| Formula | Symmetry | Case | Theory | Remark | Result | measured |
|---|---|---|---|---|---|---|
| In16BeGe7Te32 | I-4, no. 82 | - | PBEsol | - | volume 34.6 Å³ per atom | - |
| Zr6Rh7Al16 | Fm-3m | - | r²SCAN | - | density 6.11 g/cm³; energy above competing phases -17 meV/atom; cohesive energy 5.37 eV/atom; states at Fermi level 0.46 per eV per atom | - |
| Ba3Al3N5 | P-1 | - | HSE06 | - | calculated least direct gap 2.94 eV; calculated band gap with spin-orbit coupling 2.80 eV | - |
| orpiment (As2S3) | P21/c | - | G0W0 from r2SCAN (with r2SCAN's spin-orbit coupling added) | - | calculated least direct gap by G0W0 with spin-orbit coupling 3.22 eV; calculated excess of the least direct gap over the band gap by G0W0 with spin-orbit coupling 0.23 eV | - |
| Zn2AuMg | I4/mmm, no. 139 | - | r²SCAN | - | energy of formation -0.26 eV per atom | - |
| La5Sb3 | P63/mcm | (10-12) surface | r2SCAN+rVV10 | - | work function 3.01 eV | - |
| CF-type Al2CaO4 | - | - | an estimate of Ce³⁺'s light (PBEsol ΔSCF and a learned potential's force constants) | - | estimated Stokes shift of Ce³⁺ 0.34 eV; estimated width of each of Ce³⁺'s two emission bands at 300 K 239 meV | - |
| YCoAl2 | Cmcm | neutral Co vacancy | r²SCAN | - | change of the net moment by a vacancy 0.00 μB | - |
| Zn16Si16As16P15N | C2, no. 5 | - | r2SCANh | - | volume 19.7 Å³ per atom | - |
| AsTeS2 | P1 | - | HSE06 | - | calculated least direct gap 0.57 eV; calculated band gap with spin-orbit coupling 0.55 eV | - |
| Ti5ON4 | Immm, no. 71 | (001)-oriented surface | r²SCAN | - | surface energy 1.83 J/m² | - |
| Sc4Ni3Ru | P4/mmm | (110) surface | r²SCAN | on (110), with the saddle 0.98 eV below the gas | barrier to splitting gaseous H2S in r2SCAN 0.00 eV | - |
| Ga4HgSb4Te | R3m, no. 160 | - | r2SCAN+rVV10 | - | volume 29.6 Å³ per atom | - |
| ZnCd2MgTe4 | I-4, no. 82 | - | r2SCAN+rVV10 | - | net moment 0.00 μB per atom | - |
| KAu4Sn2 | I-4c2 | (001) surface | r²SCAN | - | surface energy 0.55 J/m² | - |
| Cu2HgSiSe2S2 | C2 | - | r2SCAN+rVV10 | - | flatness of the equilibrium shape 1.22; share of the equilibrium shape on its main form of face 29 %; mean surface energy of the equilibrium shape 0.56 J/m² | - |
| Ir2Mn | Immm, no. 71 | - | r2SCAN, by a search for non-collinear orders | - | net moment with spins free to turn 0.00 μB per formula unit | - |
| Hg4CdS5 | P3m1 | - | the study of doping limits (r2SCAN+rVV10, against HSE06's band edges) | - | n-type doping limit below the conduction-band bottom -0.77 eV; p-type doping limit above the valence-band top 0.09 eV; lower doping limit -0.77 eV | - |
| NaHf4N5 | Immm | (105) surface | r²SCAN | - | work function 2.04 eV | - |
| CuGeAsTe | I212121, no. 24 | - | r2SCAN+rVV10 | - | volume 24.0 Å³ per atom | - |
| Ir6Zr2B | Fm-3m, no. 225 | (311)-oriented surface | r²SCAN | - | work function 4.56 eV | - |
| Pt3Gd | Pm-3m, no. 221 | - | r²SCAN | - | shear modulus 71 GPa; Young's modulus 189 GPa | - |
| HfTe | P4/nmm, no. 129 | - | r2SCAN+rVV10 | - | density 10.27 g/cm³; energy above competing phases 12 meV/atom; cohesive energy 5.40 eV/atom; states at Fermi level 0.56 per eV per atom | - |
| Pt4SrSi4 | I422, no. 97 | - | r²SCAN | - | volume 18.1 Å³ per atom | - |
| stannite-type SnHgCu2Se4 | - | - | r²SCAN | - | bulk modulus 60 GPa | - |
| SnCdAg2Te4 | I-42m, no. 121 | - | a search for surface states (r2SCAN+rVV10) | a narrow gap among heavy atoms, without spin-orbit coupling | calculated reach of empty surface states into the gap 0.00 eV; calculated reach of filled surface states into the gap 0.00 eV; calculated part of the gap that surface states fill 0.00 eV | - |
| PtCuAsSe2 | Cmc21, no. 36 | (150)-oriented surface | r²SCAN | - | surface energy 0.62 J/m² | - |
| Cu2BaAs2 | I4/mmm, no. 139 | - | r²SCAN | - | bulk modulus 63 GPa | - |
| chalcopyrite SnZnAs2 | - | - | HSE06 | - | calculated least direct gap 0.76 eV; calculated band gap with spin-orbit coupling 0.64 eV | band gap 0.67 eV, band gap 0.7 eV |
| Bi2W3O16Te2 | C2/c, no. 15 | - | r2SCAN+rVV10 | - | volume 13.6 Å³ per atom | - |
| SnZn2O4 | P4122, no. 91 | - | r²SCAN | - | bulk modulus 165 GPa | SnZn2O4 (inverse cubic spinel, Fd-3m): bulk modulus 150 GPa (300 K, high-pressure synchrotron powder XRD) |
| IrPt15Se16 | Fmmm, no. 69 | - | r²SCAN | with spin-orbit coupling | energy above competing phases 67 meV/atom | - |